DFT results

1. CuCrTe2 (copper chromium telluride) (P-4m2, #115), +2% uniaxial strain along [100]: SevenNet-0 (machine-learned potential) strain energy per atom 1.254 meV per atom, stress along the uniaxial loading direction (positive for tension) 0.735 GPa
2. GaAlNP (R3m), at 6 GPa: DFT (PBE) cell length a 3.477 Å, c 17.32 Å, calculated density 3.892 g/cc, mean nearest-neighbour distance 2.020 Å, smallest first-neighbour distance of gallium 2.088 Å, d_max from Ga to its first coordination shell 2.313 Å
3. cubic hafnium oxide: DFT (PBEsol) polycrystalline shear modulus in the Voigt-Reuss-Hill approximation 116.2 GPa, VRH-averaged elastic modulus E 304.0 GPa, elastic tensor component C11 576.2 GPa, elastic tensor component C12 108.7 GPa, elastic tensor component C44 69.76 GPa [measured: HfO2 (P21/c): shear modulus = 109.2 GPa (powder, sonic resonance at room temperature); HfO2 (monoclinic, P21/c): Young's modulus = 240 GPa (298 K)]
4. K-Au compound K2Au3 (Immm, #71), +2.4% biaxial strain in the (001) plane: r2SCAN meta-GGA mean atomic volume 27.9 Å3/atom [measured: unstrained K2Au3 (Immm): volume = 27.04 Å³/atom (diffraction)]
5. WTi2VSi4 (tungsten titanium vanadium silicide) (Pmm2, #25): DFT (PBEsol) (remark: doubtful: it includes the strain energy of another functional's geometry) ΔEf -0.43 eV per atom
6. Sc-Ir-Pt-Ga compound Sc4IrPtGa2 (R-3m, #166), +0.8% biaxial strain in the (0001) plane: DFT (PBEsol) cell length a 4.658 Å, c 22.50 Å, calculated density 8.323 g/cc, mean nearest-neighbour distance 2.796 Å, smallest first-neighbour distance of scandium 2.784 Å, d_max from Sc to its first coordination shell 2.858 Å
7. MgPbS2 (P-6m2): r²SCAN+rVV10 (remark: doubtful) average DOS within approximately ±0.2 eV of the Fermi level 0.112 states/eV per atom
8. IrCo3Si4 (iridium cobalt silicide) (R3, #146): GFN1-xTB (tight binding) elastic tensor component C44 66.05 GPa, Poisson's ratio (Voigt–Reuss–Hill average) 0.338, longitudinal wave velocity of the polycrystalline aggregate 5.623 km/s, polycrystalline transverse sound velocity 2.779 km/s, Debye characteristic temperature from elastic data 401.8 K
9. TaSiCSn (Pmm2, #25), at 5 GPa: r2SCAN meta-GGA cell length a 2.944 Å, cell length b 3.043 Å, c 7.264 Å, calculated density 8.668 g/cc, mean nearest-neighbour distance 2.117 Å, smallest first-neighbour distance of tantalum 2.670 Å
10. ScBN2 (P-62m, #189), on the lattice of AlBN2: rev-vdW-DF2 (remark: doubtful: the gap is so narrow that the bands may be crossed or inverted) theoretical Eg 0.08 eV
11. ordered PtGe0.5Si0.5 (Pmc21, #26), -3% biaxial strain in the (001) plane: DFT (PBE) average DOS within approximately ±0.2 eV of the Fermi level 0.269 states/eV per atom, strain energy per atom 21.12 meV per atom, average in-plane stress (σxx + σyy)/2 (tensile > 0) -6.758 GPa
12. alpha-silicon nitride (P31c, #159), -2.4% biaxial strain in the (0001) plane: DFT (PBEsol) mean atomic volume 10.2 Å3/atom [measured: unstrained Si3N4 (P31c): volume = 10.49 Å³/atom (diffraction)]